First-principles data

Zn2SiGeP4 (Pc), +3.6% biaxial strain in the (010) plane by PBEsol → calculated lowest direct bandgap 0.871 eV
Ga₆P₃As₂Sb (Cm), -1% biaxial strain in the (010) plane by PBEsol → calculated lowest direct bandgap 0.385 eV
Y₂HfSiO₇ (Cm), +1% uniaxial strain along [001] by LDA → calculated lowest direct bandgap 4.737 eV
HfTiO₄ (P-4m2) by HSE06 → calculated lowest direct bandgap 3.984 eV
PbZnSe₂, atomically thin sheet, +1.5% biaxial strain in its plane by PBE0@PBE → calculated lowest direct bandgap 2.381 eV
WMoO₆ (P2₁/m) by HSE06@PBE → calculated lowest direct bandgap 3.750 eV
SnGe₃Si₂N₈ (Pm), +1.6% biaxial strain in the (001) plane by GLLB-SC → calculated lowest direct bandgap 3.722 eV
Nb2O5 (P21/m) by HSE06@PBE → calculated lowest direct bandgap 4.795 eV [observed: Nb2O5 (orthorhombic, Pbam): band gap = 3.5 eV]
cubic BaZrO₃ (Pm-3m), at 8 GPa, started as Amm2 by HSE06@PBE → calculated lowest direct bandgap 5.332 eV [observed: BaZrO3 (cubic perovskite, Pm-3m) at ambient pressure: smallest direct gap = 4.86 eV (UV-visible transmittance)]
wurtzite CdSe (P63mc), +2.25% shear strain between [11-20] and [1-100] by LAK → calculated lowest direct bandgap 1.600 eV [observed: unstrained CdSe (P63mc): band gap = 1.74 eV (300 K)]
ScAl₃N₄ (Pm-3m), at 8 GPa by PW91 → calculated lowest direct bandgap 2.047 eV
HfPtS4 (P2/m), +2.4% biaxial strain in the (100) plane by LDA → calculated lowest direct bandgap 0.807 eV